Simulation summary

Ag2SnF7 (C2/c) by r2SCAN+rVV10 => shear modulus μ 25 GPa, elastic modulus 65 GPa
Ti4NbTe8 (C2/m) by r2SCAN+rVV10 => volume 26.1 Å^3/atom
AlNb3O9 (C2/c) by G0W0 from HSE06 => min. Eg^dir (G0W0, HSE06 start) 6.23 eV, G0W0 offset of the lowest direct gap above the band gap (HSE06 starting point) 0.00 eV
RbPb2F5(102) surface (I4/mcm) by r2SCAN+rVV10 => surface formation energy 0.30 J/m^2
Bi2GeTe4 (R-3m) by optB86b-vdW => volume 32.4 Å^3/atom; vs lab value: volume = 29.61 Å³/atom (diffraction)
Ag2CdSiTe3Se (Cm) by r2SCAN+rVV10 => E_f -0.23 eV per atom
α-GeS by rev-vdW-DF2 => volume 20.9 Å^3/atom; vs lab value: volume = 20.48 Å³/atom (diffraction)
InV2O6 (P-1) by DFT (r2SCAN) => E_f -2.36 eV per atom
Cu3TaTe4 (P-43m) by r2SCAN+rVV10 => E_f -0.29 eV per atom
ordered Pd2Sn0.5Si0.5 (Pmc21) by r2SCAN+rVV10 => density 10.09 g/cm3, signed distance to the hull of all other phases (positive above) 58 meV per atom, E_coh per atom 4.94 eV per atom, N(EF) 0.19 per eV per atom
RbInTe2 (R-3m) by hybrid DFT (HSE06) => calculated min. direct gap 1.37 eV
Ag2GeS3 (Cmc21) by r2SCAN+rVV10 => bulk modulus B0 58 GPa
Hg3Te2Cl2 (I213), start: r²SCAN by GW (G0W0 from r2SCAN) => calculated band gap 3.13 eV; vs lab value: band gap = 3.0 eV
Sc3AsTe3(100) surface (I4132) by r2SCAN+rVV10 => surface formation energy 0.59 J/m^2
LiBeH3 (C2) by hybrid DFT (HSE06) => calculated band gap 5.72 eV
D019 WIr3 (P63/mmc) by the RPA on formation and cohesion (on r2SCAN's orbitals) => RPA cohesive energy 7.90 eV per atom, RPA formation energy -0.356 eV per atom
PmCu(010) surface (Cmcm) by DFT (r2SCAN) => surface formation energy 0.87 J/m^2
Cs2ZrSe3 (Cmcm) by r2SCAN+rVV10 => E_f -1.64 eV per atom
RbFeSi2O6 (C2/c) by r2SCAN+U => bulk modulus B0 128 GPa
FeCo3Ni3 (P63/m) by DFT (r2SCAN) => shear modulus μ 102 GPa, elastic modulus 265 GPa
Sr2AsI (R-3m) by the RPA on formation and cohesion (on r2SCAN's orbitals) => RPA formation energy -1.67 eV per atom, RPA cohesive energy 3.43 eV per atom
Cu2BeSnS4 (I-42m) by r2SCAN+rVV10 => density 4.39 g/cm3, signed distance to the hull of all other phases (positive above) 25 meV per atom, E_coh per atom 4.11 eV per atom
Ni2B (I4/mcm) by DFT (r2SCAN) => volume 8.5 Å^3/atom; vs lab value: volume = 8.82 Å³/atom (diffraction)
SrIn2I8 (C2) by r2SCAN+rVV10 => density 4.50 g/cm3, E_coh per atom 2.67 eV per atom
ZrSe3 (P21/m) by rev-vdW-DF2 => density 5.71 g/cm3, signed distance to the hull of all other phases (positive above) -55 meV per atom
MoBe3 (R-3m) by DFT (r2SCAN) => E_f -0.26 eV per atom
Cu6ZnSi(331) surface (Fm-3m) by DFT (r2SCAN) => surface formation energy 1.52 J/m^2
LaAsP4 (P21/m) by hybrid DFT (HSE06) => calculated min. direct gap 1.45 eV
Li3FeSiO5 (Pna21) by r2SCAN+U => shear modulus μ 46 GPa, elastic modulus 116 GPa
Ni7Al3 (C2/m) by DFT (r2SCAN) => volume 11.1 Å^3/atom
chalcopyrite AgGaTe2 by the RPA on the bulk modulus (on r2SCAN's orbitals) => bulk modulus in the random-phase approximation 50.2 GPa; vs lab value: bulk modulus = 41.21 GPa (powder)
NaFe6Ge6 (Immm) by DFT (r2SCAN) => net magnetic moment μ 0.00 Bohr magnetons per atom